DFT results

Within GGA-PBEsol, Mg$_2$Zn$_2$S$_3$Se (P3m1, #156) ((0001) in-plane biaxial strain of +1.6%) is found to have a min. optical phonon freq. at Γ (imag. as negative) of 53.71 1/cm, an average electronic part of the relative permittivity of 5.295 and a direction-averaged n(0) of 2.301.

Within GGA-PBEsol, BaTiIr$_6$Si$_4$ (P6/mmm, #191) (remark: doubtful) is found to have a magnetic moment of 0.06 μ_B/atom.

Ti$_2$TaAlC$_2$ (P6$_3$/mmc, #194) was studied in PET-OMat-S (machine-learned potential), where its B$_0$ equals 168 GPa.

zinc-blende cadmium sulfide (F$\bar{4}$3m, #216) was studied in GGA-PBE, where its volume equals 26.1 Å³ per atom. As measured, it has a volume of 24.81 Å³/atom (diffraction).

Within r²SCAN, PtPdTe$_4$ (P2$_1$/c, #14) (+1.2% axial strain in the [001] direction) is found to have a calculated electronic band gap of 0.00 eV.

Within PET-OMat-S (machine-learned potential), Li16TaNbP8O (R3) (+1.5% biaxial strain in the (0001) plane, other dimensions held) is found to have an energy relative to the unstrained structure of 2.108 meV per atom and a ⟨σ$_∥$⟩ (tension positive) of 1.340 GPa.

14H-silicon carbide (P3m1, #156) (+1.6% axial strain in the [1$\bar{1}$00] direction) was studied in GFN1-xTB (tight binding), where its average electron effective mass equals 0.62 m_0. Measurements on unstrained SiC (phase not stated) find an electron mass of 0.6 m_e (mean value).

Li$_2$NiAlO$_4$ (C2/m, #12) ((001) in-plane biaxial strain of -0.75%) was studied in GGA-PBEsol, where its unit-cell edge length a equals 9.547 Å, its cell parameter along the b axis equals 2.821 Å, its lattice constant c equals 4.871 Å, its D$_{calc}$ equals 4.204 g/cm3, its ⟨d$_{NN}$⟩ equals 1.942 Å and its minimum first-shell coordination distance d$_{min}$ of Ni equals 1.932 Å.

BaCaTi2O6 (P4/mmm) (+4.5% biaxial strain in the (001) plane, other dimensions held) was studied in PET-MAD-S 1.6 (machine-learned potential), where its energy relative to the unstrained structure equals 56.87 meV per atom and its ⟨σ$_∥$⟩ (tension positive) equals 14.99 GPa.

Within PBE+D3(BJ), WMoTe4 (P21/m) (+4.5% shear strain between [100] and [010]) is found to have a density of states within about 0.4 eV of the Fermi energy of 0.335 states/eV per atom, an energy relative to the unstrained structure of 8.256 meV per atom and a σ$_{shear}$ of 2.403 GPa.

SnSi$_9$ (I$\bar{4}$, #82) was studied in GLLB-SC (remark: doubtful), where its average electron effective mass equals 0.27 m_0.

Within GGA-PBE, IrAgCu$_2$ (P2/m, #10) is found to have a density of states within about 0.2 eV of the Fermi energy of 0.755 states/eV per atom and a Fermi velocity averaged over the Fermi surface of 3.773 10⁵ m/s.

CoF2 (P42/mnm) was studied in GGA-PBE, where its modulus of rigidity (Hill average) equals 32.89 GPa, its Young's modulus E in the Hill approximation equals 89.23 GPa, its largest local magnetic moment (spin contribution) equals 2.647 Bohr magnetons, its polycrystalline Poisson's ratio ν (Hill average) equals 0.356 and its longitudinal acoustic velocity (polycrystalline average) equals 5.733 km/s. Experimentally, it has a shear modulus of 39.22 GPa (rutile, 298 K, Hill average from single-crystal elastic constants, resonance), an ordered moment of 2.57 μB (rutile, powder, for Co, neutron diffraction), a Poisson's ratio of 0.347 (rutile, 298 K, Hill average from single-crystal elastic constants, ultrasonic pulse) and a longitudinal speed of sound of 5.916 km/s (rutile, 298 K, isotropic Hill average from single-crystal elastic constants, ultrasonic pulse).

Within GGA-PBEsol, fcc scandium is found to have a volume of 23.6 Å³ per atom. In the lab, it shows a volume of 23.41 Å³/atom (diffraction).

magnesium selenate (MgSeO$_4$) (Cmcm, #63) ((001) in-plane biaxial strain of +1.5%) was studied in GGA-PBE, where its volume equals 13.0 Å³ per atom.

Within CHGNet 0.3.0 (machine-learned potential), CsYMoWO$_8$ (P3m1, #156) (remark: without LO-TO splitting) is found to have a highest optical phonon frequency at Γ of 929 1/cm.

AgCu$_4$NiSn$_2$ (Amm2, #38) ((100) in-plane biaxial strain of +0.5%) was studied in GGA-PBEsol, where its unit-cell edge length a equals 4.331 Å, its cell parameter along the b axis equals 5.544 Å, its lattice constant c equals 9.596 Å, its D$_{calc}$ equals 9.487 g/cm3, its ⟨d$_{NN}$⟩ equals 2.630 Å and its minimum first-shell coordination distance d$_{min}$ of Ni equals 2.649 Å.

Within GGA-PBE, AuNiSe$_2$ (Amm2, #38) (at a pressure of 6 GPa) (remark: doubtful: it relaxed to a cell whose proportions differ from the given one's by over 8%) is found to have a density of states within about 0.4 eV of the Fermi energy of 0.717 states/eV per atom.

Within LDA, KNaH4N2 (Pm) (at 3 GPa) is found to have a volume of 9.4 Å³ per atom.

PbFI (P4/nmm, #129) was studied in HSE06@PBE, where its calculated electronic band gap equals 2.72 eV.

Within GGA-PBEsol, LiGa (Fd-3m) is found to have a min. optical phonon freq. at Γ (imag. as negative) of 172.9 1/cm.

MgZnCl$_4$ (C2/m, #12) ((100) in-plane biaxial strain of +0.8%) was studied in PBE+D3(BJ), where its maximum distance from Cl to its first-shell neighbors equals 2.511 Å and its out-of-plane strain ε$_⊥$ for the (100) orientation equals -0.519 %.

SnSiO4 (Cmmm) (-2% biaxial strain in the (001) plane) was studied in GGA-PBEsol, where its energy relative to the unstrained structure equals 11.52 meV per atom and its ⟨σ$_∥$⟩ (tension positive) equals -9.101 GPa.

Within LDA, Hg$_2$SSe (P3m1, #156) ((0001) in-plane biaxial strain of -2.4%) is found to have a volume of 26.0 Å³ per atom.